First-principles data

With GGA-PBEsol, we obtain for ceria (CeO2) (space group Fm-3m) an atomic volume of 13.1 Å³/atom. Experiment gives it a volume of 13.19 Å³/atom (295 K, diffraction).